DFT results

[MACE-MPA-0 (machine-learned potential)] hexagonal K-Co-In compound KCo2In9 (space group P6/mmm, No. 191): volume = 25 Å^3/atom [lab value: volume 23.63 Å³/atom (293 K, diffraction)]
[PET-OMat-S (machine-learned potential)] rhombohedral Bi2TeSe (space group R-3m, No. 166), (11-20)-oriented surface, 7.0 Å thin film: surface formation energy = 0.3 J/m2
[BLYP] CsRbK2Nb4O12 (space group I4/mmm) (remark: doubtful: it includes the strain energy of another functional's geometry): energy relative to the composition-weighted average of RbKNb2O6 and CsKNb2O6 in their P4/mmm forms = 0.907 meV/atom
[PBE] rock salt lead selenide, Se_Pb^{×} center, 32-atom supercell: mean radial shift ⟨Δr⟩ of the defect's first neighbours (negative if inward) = -0.051 Å, largest displacement of a host atom = 0.051 Å
[PBEsol] trigonal MnZnSe2 (manganese zinc selenide) (space group P-3m1, No. 164), (10-10)-oriented surface, 6.5 Å thin film: magnetic moment per atom = 1.2 Bohr magnetons per atom
[PBE+D3(BJ)] tetradymite-type Sb2SeTe2, 2D sheet, number of layers: 1: VBM depth below vacuum = 4.9 eV
[PBE+D3(BJ)] hexagonal VSSe (space group P63mc, No. 186): electronic DOS in a window of about ±0.2 eV centered on the Fermi energy = 0.785 states/eV per atom
[HSE06] trigonal ScAlN2 (scandium aluminum nitride) (space group P3m1, No. 156), (11-20)-oriented surface, 8.3 Å thin film: calculated smallest valence-to-conduction band gap at the same k-point = 3.231 eV
[PBEsol] tetragonal hafnium oxide, (100)-oriented surface, 12.4 Å thin film: surface formation energy = 1.5 J/m2
[PBEsol] zinc selenide, (10-10)-oriented slab, approximately 14 Å thick, with S on the outermost Se sites: VBM depth below vacuum = 5.8 eV
[PBE] monoclinic TiHfGeSi3 (space group C2, No. 5), (100)-oriented surface, 6.5 Å thin film: workfunction = 4.1 eV
[PBEsol] trigonal Pt-Al compound Pt2Al3 (space group P-3m1, No. 164), (10-10)-oriented surface, 14.6 Å thin film: workfunction = 4.7 eV
[r2SCAN+D3(BJ)] rhombohedral Sc3Al2GaN6 (scandium aluminum gallium nitride) (space group R3, No. 146), V_Sc^{×} center, 24-atom supercell, elemental reference states (remark: doubtful: it includes the strain energy of another functional's geometry): formation energy = 10.4 eV
[r2SCAN] rhombohedral NbHfCN (space group R3m, No. 160), (11-20)-oriented surface, 6.3 Å thin film (remark: doubtful: it includes the strain energy of another functional's geometry): surface formation energy = 3.1 J/m2
[PBE] orthorhombic cobalt monoboride (space group Pnma, No. 62), (001)-oriented surface, 3.9 Å thin film: workfunction = 5.2 eV
[rev-vdW-DF2] monoclinic AlPN2 (space group C2/m, No. 12): calculated band gap E_g = 1.3 eV
[HSE06+D3(BJ)] rhombohedral InGaAl2P4 (indium gallium aluminum phosphide) (space group R3m, No. 160), (11-20)-oriented surface, 5.9 Å thin film: calculated smallest valence-to-conduction band gap at the same k-point = 1.216 eV
[PBE] thallium bismuth telluride, (11-20)-oriented slab, approximately 11 Å thick, with Lu on the outermost Bi sites: VBM depth below vacuum = 4.3 eV
[PBE] monoclinic YGaAlN3 (yttrium gallium aluminum nitride) (space group P21, No. 4), (100)-oriented surface, 10.2 Å thin film: electron affinity (EA) = 1.9 eV
[LDA] RuNiCu3 (space group I4mm), (110) surface, 7.1 Å film: calculated band gap E_g = 0.0 eV
[HSE06] monoclinic aluminum niobate: calculated band gap E_g = 5.1 eV
[r2SCAN] orthorhombic Si4CGe3 (space group Amm2, No. 38), V_Ge^{×} center (site 2 of 2), 32-atom supercell: electronic DOS in a window of about ±0.4 eV centered on the Fermi energy = 0.168 states/eV per atom
[HSE06] monoclinic Bi2Sb2SeTe5 (space group C2/m, No. 12), 2D sheet, 2-layer: electron affinity (EA) = 4.4 eV
[PBEsol] tetragonal BaCaZr2O6 (barium calcium zirconium oxide) (space group I-42m, No. 121): direction-averaged hole mass m_h (harmonic mean) = 1.276 m₀, energy relative to the composition-weighted average of BaZrO3 and CaZrO3 in their I4/mcm forms = 11.43 meV/atom
[SevenNet-l3i5 (machine-learned potential)] monoclinic Si2GeO6 (space group C2, No. 5), H_i^{×} center, 36-atom supercell, elemental reference states: formation energy = 1.4 eV
[LDA+SOC] rock salt tin telluride, (001)-oriented surface, 9.4 Å thin film: workfunction = 4.3 eV [lab value: work function 5.64 eV (rock salt, (001) face, UPS He I)]
[r2SCAN] cubic palladium (space group Fm-3m, No. 225): Drude plasma energy ħω_p averaged over directions = 7.510 eV, direction-averaged ρλ = 4.330 10⁻¹⁶ Ω m² [lab value: plasma energy 6.5 eV (crystalline, Drude fit)]
[r2SCAN+rVV10] 3R-MoSSe (space group R3m), sheet, 2 layers (remark: doubtful): electron affinity (EA) = 5.1 eV
[SevenNet-l3i5 (machine-learned potential)] orthorhombic LaMnSi2 (lanthanum manganese silicide) (space group Cmcm, No. 63), (001)-oriented surface, 4.0 Å thin film: surface formation energy = 1.4 J/m2
[PBE] CsOs2O6 (space group I41/amd), neutral Os interstitial, 36-atom cell (remark: doubtful: the average over energy may be far from the value at the Fermi level itself, and can even change the other way): electronic DOS in a window of about ±0.4 eV centered on the Fermi energy = 0.503 states/eV per atom
[PBE] orthorhombic aluminum monoxycarbide (space group Ima2, No. 46): a-axis lattice constant = 6.374 Å, lattice parameter b = 6.315 Å, c-axis length = 9.225 Å
[PBEsol] monoclinic Lu2AlGaO6 (lutetium aluminum gallium oxide) (space group Cm, No. 8) (remark: doubtful: the cell and its end members may not have kept one structure): energy relative to the composition-weighted average of AlGa3O6 and Lu3AlO6 in their Cm forms = 10.98 meV/atom